Formula  Space group  System  Functional  Remark  V/N [Å3/atom]  measured
monoclinic PbGe2F6  C2/m, no. 12  -  PET-MAD-S 1.6 (machine-learned potential)  -  17.1  -
tetragonal CsAgI2  P4/nmm, no. 129  -  optB86b-vdW  -  41.3  -
palmierite-type Ba3Nb2O8  R-3m, no. 166  -2% isotropic strain within the (10-10) plane  r²SCAN  -  17.1  unstrained Ba3Nb2O8 (R-3m): volume 17.29 Å³/atom (diffraction)
trigonal BaLaZn2Si2  P-3m1, no. 164  -  LAK  -  25.4  -
rhombohedral Mg3Zn2S3Se2  R3m, no. 160  -0.75% strain applied along the [1-100] axis  SevenNet-0 (machine-learned potential)  -  23.2  -
trigonal PdZn2  P-3m1, no. 164  -  LDA  -  13.8  -
tetragonal InAl2BN4  P-42m, no. 111  +2% isotropic strain within the (001) plane  optB88-vdW  -  10.6  -
tetragonal CuInTe2  I-42d, no. 122  -  PET-OMAD-S (machine-learned potential)  -  29.7  volume 29.33 Å³/atom (diffraction)
Be4SO3  Amm2  -  r²SCAN  -  8.9  -
cubic LaYCuZn  F-43m, no. 216  -  mBEEF  -  23.7  -
cubic antiperovskite Mg3NSb  -  -  GGA-PBEsol  -  16.3  -
orthorhombic FeRhPt4  Amm2, no. 38  -  HSE06  doubtful  14.7  -
cubic TiCo2Si  Fm-3m, no. 225  -  r²SCAN  -  11.7  -
moissanite-6H (SiC)  -  -0.5% isotropic strain within the (10-10) plane  PET-MAD-S 1.6 (machine-learned potential)  -  10.3  unstrained SiC (6-layer polytype, P63mc): volume 10.36 Å³/atom (diffraction)
tetragonal HfFeGa5  P4/mmm, no. 123  -  r2SCAN+rVV10  -  15.5  -
monoclinic Mg2Zn2SnPbO8  C2/m, no. 12  -  GGA-PBEsol  -  11.8  -
orthorhombic Nb2Ta2CN2  Imm2, no. 44  -  SG4  -  11.8  -
trigonal CsScGeBr6  P312, no. 149  at 2 GPa  r²SCAN  -  34.0  -
β-MoGe2  I4/mmm, no. 139  +1.6% strain applied along the [001] axis  HSE06  -  15.0  unstrained MoGe2 (Pnma): volume 15.65 Å³/atom (diffraction)
tetragonal Ga2Se2Te  I4_1md, no. 109  -1.5% isotropic strain within the (110) plane  TPSS  -  29.2  unstrained Ga2Se2Te (I41md): volume 28.26 Å³/atom (diffraction)
hexagonal Pd6Ge2S  P-62m, no. 189  -  WC  -  14.7  -
cubic RuRhInSn  F-43m, no. 216  -  r²SCAN  -  16.5  -
tetragonal Fr2CaH4  I4/mmm, no. 139  -  r2SCAN+SOC  -  24.2  -
Na2Ga2SeTe3  C2  -  LDA  -  29.8  -
rhombohedral Ta3Mo3Pt2  R32, no. 155  -  LDA  -  15.8  -
Mo2WRu3Ni6  C2/m  -2.4% biaxial strain in the (001) plane  HSE06  -  11.9  -
In2Al  P4/mmm  -  AM05  -  23.5  -
trigonal Ti2ZrS4Se2  P3m1, no. 156  -1% isotropic strain within the (0001) plane  LDA  -  19.0  -
tetragonal Au4Cd2Sn3BiSb2  I-42m, no. 121  -  r2SCAN+SOC  -  25.1  -
Ti3C2Sn MAX phase  P6_3/mmc, no. 194  -  HSE06  -  13.1  -
orthorhombic Ca3GeO  Imma, no. 74  -  CAM-B3LYP  -  20.9  Ca3GeO (Pm-3m): volume 21.14 Å³/atom (diffraction)
monoclinic AlNbO4  -  -2% isotropic strain within the (001) plane  SOGGA  -  11.4  -